{"compound": "Ag8Al", "space_group": "I4/mmm", "method": "SevenNet-l3i5 (machine-learned potential)", "cell volume per atom [Å3/atom]": 18}
{"compound": "In2NP", "space_group": "P3m1, trigonal", "system": "under biaxial strain of -1.5% in the (0001) plane", "method": "hybrid DFT (HSE06)", "cell volume per atom [Å3/atom]": 20}
{"compound": "chalcopyrite silver selenogallate", "method": "hybrid DFT (HSE06)", "cell volume per atom [Å3/atom]": 25, "experiment": "volume 24.42 Å³/atom (diffraction)"}
{"compound": "Al2In2P3As", "space_group": "P3m1, trigonal", "method": "DFT (r2SCAN)", "cell volume per atom [Å3/atom]": 24}